- AgIn in P4/mmm, biaxially strained by +1.2% in the (001) plane: DFT-LDA lowest optical phonon at the zone centre (negative if imaginary) 80.36 cm⁻¹
- InAl5As6 in Cm: DFT-LDA computed smallest direct gap 0.986 eV
- face-centered cubic titanium: GGA-PBE density of states within about 0.2 eV of the Fermi level 1.636 states/eV per atom, mean Fermi velocity 3.565 10⁵ m/s, shear modulus (Hill average) 34.77 GPa, Young's modulus (Hill average) 94.39 GPa, elastic constant C11 132.2 GPa, elastic constant C12 99.37 GPa [experiment: Ti (P63/mmc): shear modulus = 44.8 GPa (polycrystal, annealed); Ti (α (hcp), P63/mmc): Young's modulus = 107 GPa (298 K)]
- CsCl-type ruthenium aluminide: GGA-PBE volume 14 Å³/atom [experiment: volume = 13.39 Å³/atom (diffraction)]
- CdHgSSe in R3m: GGA-PBE volume 29 Å³/atom
- PtCu2 in Immm: GGA-PBE density of states within about 0.2 eV of the Fermi level 0.424 states/eV per atom, mean Fermi velocity 6.337 10⁵ m/s
- LaAlTa2O8 in C2, +2% biaxial strain in the (100) plane: GGA-PBE computed smallest direct gap 3.515 eV
- Pt3Cd3AlAs in Pmm2: DFT-LDA computed band gap 0.0 eV